| Compound | Symmetry | Case | Method | ΔG_pbx (pH 7, 1.23 V) [eV per atom] | Dissolved plus gaseous atom fraction on an O- and H-free basis (pH = 7, E = 1.23 V) [%] | Volume ratio of oxygen-containing solid products to the parent phase at pH 7 and 1.23 V |
|---|---|---|---|---|---|---|
| MnFe2Co3 | P4/mmm | pH: 7 | a Pourbaix diagram (r2SCAN, with tabulated energies of ions and oxides) | 3.25 | 0.00 | 2.4 |
| Bi12WO20 | I23 | pH: 7 | a Pourbaix diagram (r2SCAN, with tabulated energies of ions and oxides) | 0.13 | 0.00 | 1.0 |
| FeCo2 | I4/mmm | pH: 7 | a Pourbaix diagram (r2SCAN, with tabulated energies of ions and oxides) | 3.00 | 0.00 | 2.5 |
| Ba4SnSb | I41/amd | pH: 7 | a Pourbaix diagram (r2SCAN, with tabulated energies of ions and oxides) | 5.96 | 58 | 0.4 |
| barium indium tantalate | Fm-3m | pH: 7 | a Pourbaix diagram (r2SCAN, with tabulated energies of ions and oxides) | 0.18 | 50 | 0.5 |
| L12 FeNi3 | Pm-3m | pH: 7 | a Pourbaix diagram (r2SCAN, with tabulated energies of ions and oxides) | 2.68 | 62 | 0.8 |
| LiMgPtGe | F-43m | pH: 7 | a Pourbaix diagram (r2SCAN, with tabulated energies of ions and oxides) | 3.67 | 75 | 0.5 |
| Cu7Zn9 | Pm-3m | pH: 7 | a Pourbaix diagram (r2SCAN, with tabulated energies of ions and oxides) | 2.47 | 56 | 0.7 |
| Hf2Sb3Te | Cm | pH: 7 | a Pourbaix diagram (r2SCAN+rVV10, with tabulated energies of ions and oxides) | 6.09 | 67 | 0.5 |
| cubic SrVO3 | Pm-3m | pH: 7 | a Pourbaix diagram (r2SCAN, with tabulated energies of ions and oxides) | 0.30 | 100 | 0.0 |
| CaNi2Ge2 | I4/mmm | pH: 7 | a Pourbaix diagram (r2SCAN, with tabulated energies of ions and oxides) | 4.16 | 100 | 0.0 |
| SrHgSn | P6_3mc | pH: 7 | a Pourbaix diagram (r2SCAN, with tabulated energies of ions and oxides) | 4.00 | 67 | 0.4 |
| Ti5Si3C | P6_3/mcm | pH: 7 | a Pourbaix diagram (r2SCAN, with tabulated energies of ions and oxides) | 7.74 | 44 | 1.3 |